Calculated properties

## VTiSi2 (Immm)
DFT (PBEsol) results
formation energy from the elements: -0.50 eV atom⁻¹

## Al3B4N7 (Cm), at 2 GPa
r2SCAN+rVV10 results
me*: 0.56 m0

## Al2PAs (P3m1), -0.8% uniaxial strain along [0001]
HSE06@PBE results
calculated Eg: 2.37 eV

## SnZrSe4, 2D slab
DFT (PBEsol) results
cell length a: 3.712 Å
b-axis lattice constant: 6.670 Å
mean nearest-neighbour distance: 2.682 Å
thickness d from the bottommost to the topmost atom: 3.196 Å

## high quartz (silicon dioxide), +2% biaxial strain in the (11-20) plane, other dimensions held
r2SCAN meta-GGA results
remark: doubtful
reciprocal of the direction-averaged inverse hole effective mass: 2.767 m0
energy relative to the unstrained structure: 10.51 meV/atom

## lanthanum orthoferrite (LaFeO3) (P3m1)
DFT (PBE) results
V/N: 14.3 Å³ per atom
experiment: LaFeO3 (Pnma): volume 12.14 Å³/atom (275 K, diffraction)

## Hf2InLiO6 (R3), -2% uniaxial strain along [0001]
WC results
V/N: 12.0 Å³ per atom

## Hg2SSe (Cm)
vdW-DF-C09 results
formation energy from the elements: -0.29 eV atom⁻¹

## titania (TiO2) (P4_2/nmc)
DFT-LDA results
calculated minimum direct band gap: 2.467 eV
experiment: TiO2 (anatase, I41/amd): smallest direct gap 3.98 eV (experiment quoted from earlier work)

## Zn4SeS3 (P-43m), at 5 GPa
DFT (PBEsol) results
V/N: 18.9 Å³ per atom

## TaNbCN (P-6), +1% uniaxial strain along [0001]
DFT (PBE) results
cell length a: 5.268 Å
lattice parameter c: 5.985 Å
mass per unit volume: 10.39 g/cm3
mean nearest-neighbour distance: 2.111 Å
minimum first-shell distance around C: 2.114 Å
longest C bond length in the first coordination shell: 2.181 Å

## AlInO3 (R-3c)
r2SCAN meta-GGA results
me*: 0.31 m0

## β-tin(IV) nitride
PBE0@PBE results
calculated minimum direct band gap: 1.972 eV
experiment: Sn3N4 (γ, spinel, Fd-3m): band gap 1.55 eV

## Cd2SeTe (R3m), +3% biaxial strain in the (0001) plane
DFT (PBEsol) results
V/N: 32.2 Å³ per atom

## InAlTi6C2 (Pmma), +3% biaxial strain in the (100) plane, other dimensions held
DFT (PBEsol) results
calculated Eg: 0.00 eV

## LaAs2FeO6 (R3m)
PET-OMat-S (machine-learned potential) results
incompressibility: 68 GPa

## HgCdS2 (Cm)
Stillinger-Weber (force field) results
V/N: 25.0 Å³ per atom

## bismuth(III) oxide (Bi2O3) (P-3m1), at 1.5 GPa
DFT (PBE) results
softest optical mode frequency at q = 0 (negative if unstable): 39.89 cm^-1

## Al2Ga3PAs4 (R3m)
DFT (PBE) results
formation energy from the elements: -0.41 eV atom⁻¹

## InAlY2N4 (R3m)
MACE-MPA-0+D3(BJ) (machine-learned potential) results
V/N: 12.5 Å³ per atom

## LiAlC2O6 (R-3)
BLYP results
formation energy from the elements: -2.02 eV atom⁻¹

## ScGaN2 (P3m1), on the lattice of InGaN2
r2SCAN meta-GGA results
mean nearest-neighbour distance: 2.019 Å
average Sc-site bond length (4 nearest neighbors): 2.100 Å

## Hg3SeTe2 (P3m1), -1.2% uniaxial strain along [0001]
DFT (PBEsol) results
cell length a: 4.538 Å
lattice parameter c: 10.93 Å
mass per unit volume: 7.976 g/cm3
mean nearest-neighbour distance: 2.735 Å
minimum first-shell distance around Te: 2.790 Å
longest Te bond length in the first coordination shell: 2.813 Å

## Sn2In3Ag3 (Pmm2), at 1 GPa
PET-OMAD-S (machine-learned potential) results
V/N: 21.9 Å³ per atom

## NaBiSn2O6 (P4mm), at 3 GPa
r2SCAN meta-GGA results
cell length a: 5.712 Å
lattice parameter c: 4.055 Å
mass per unit volume: 7.096 g/cm3
mean nearest-neighbour distance: 2.095 Å
minimum first-shell distance around Na: 2.586 Å
longest Na bond length in the first coordination shell: 2.882 Å

## Pb3RbCs2I9 (P-3m1)
DFT (PBE) results
mass per unit volume: 4.488 g/cm3
mean nearest-neighbour distance: 3.452 Å
cell length a: 9.037 Å
lattice parameter c: 11.06 Å
average Pb-site bond length (6 nearest neighbors): 3.195 Å

## Hf3SrBa2O9 (P4/mmm)
SevenNet-0 (machine-learned potential) results
incompressibility: 164 GPa

## Pd2Ge (P63/mmc), at 10 GPa
DFT (PBEsol) results
density of states N(E) averaged over approximately EF ± 0.2 eV: 0.462 states/eV per atom

## Ba2YNbO6 (Fm-3m), +3.6% shear strain between [110] and [001]
DFT (PBEsol) results
calculated Eg: 2.93 eV
experiment: unstrained Ba2YNbO6 (Fm-3m): band gap 3.8 eV (powder, diffuse reflectance)

## CoCu2Ag (P-6m2), on the lattice of AgCu2Al
DFT (PBEsol) results
c-axis unscreened plasma energy: 6.306 eV
direction-averaged resistivity scaling figure of merit (ρ0λ): 8.682 10⁻¹⁶ Ω m²
ρ0λ within the basal plane: 8.554 10⁻¹⁶ Ω m²
ρλ along the c-axis: 8.949 10⁻¹⁶ Ω m²

## ReW (Cmmm), +1% biaxial strain in the (100) plane
DFT (PBE) results
calculated Eg: 0.00 eV

## hexagonal zinc telluride (P6_3mc), +0.5% biaxial strain in the (0001) plane
PBE+D3(BJ) results
V/N: 28.5 Å³ per atom
experiment: unstrained ZnTe (P63mc): volume 27.59 Å³/atom (diffraction)